Calculated properties

Pb2ZrSnO6 (space group Pmm2), +1% biaxial strain in the (001) plane, other dimensions held; optB88-vdW; electron effective mass 0.47 electron masses
rhombohedral BaO3Ti (space group R3m, rhombohedral); PET-OMAD-S (machine-learned potential); volume 13 Å³ per atom; vs measured: volume = 12.83 Å³/atom (diffraction)
monoclinic S5Se3Sn4 (space group Cm, monoclinic), Cm ordering, 50% unlike pairs; PBE+D3(BJ); formation energy -0.5 eV per atom
orthorhombic GdO3Sc, (001) plane strained biaxially by -1.5%; PBE; lattice constant a 5.697 Å; lattice constant b 7.904 Å; lattice constant c 5.584 Å; density 6.610 g/cm³; mean distance to the nearest neighbour 2.135 Å; shortest distance from Sc to its first shell of neighbours 2.097 Å; vs measured: GdO3Sc (orthorhombic perovskite, Pnma): a = 5.745, b = 7.931, c = 5.481 Å (Pnma setting, powder X-ray diffraction, on the paper's own axes); unstrained GdO3Sc (perovskite, Pnma): density = 6.638 g/cm³ (from unit-cell volume)
MgCuO2 (space group Pmc21); PET-OMat-S (machine-learned potential); lowest optical phonon at the zone centre (negative if imaginary) 105.6 cm⁻¹
Mg3InGaO6 (space group R3m); SevenNet-l3i5 (machine-learned potential); bulk modulus 128 GPa
rhombohedral CoRuSi4 (space group R-3m, rhombohedral); optB86b-vdW; volume 14 Å³ per atom
tetragonal HfO4Sn (space group P-4m2, tetragonal); LDA; volume 11 Å³ per atom
SrCaZr2O6 (space group Cmmm); r2SCAN; density 4.963 g/cm³; mean distance to the nearest neighbour 2.179 Å; lattice constant a 8.049 Å; lattice constant b 8.118 Å; lattice constant c 4.160 Å; mean distance from the Sr site to its 8 nearest neighbours 2.713 Å
Ni6InAs (space group P4/mmm), -1.5% biaxial strain in the (001) plane; PBE; strain normal to the (001) plane 1.720 %
rhombohedral GaInS2 (space group R3m, rhombohedral); SevenNet-0+D3(BJ) (machine-learned potential); shear modulus (Hill average) 15.58 GPa; Young's modulus (Hill average) 40.75 GPa; elastic constant C11 85.24 GPa; elastic constant C12 37.10 GPa; elastic constant C13 11.22 GPa; elastic constant C33 49.46 GPa
trigonal HfS6SnZr (space group P3m1, trigonal), (0001) plane strained biaxially by -1%; PBE+D3(BJ); hole mass (harmonic mean over directions) 0.722 m_e; energy relative to the unstrained cell 2.492 meV/atom; mean in-plane stress, positive in tension -1.726 GPa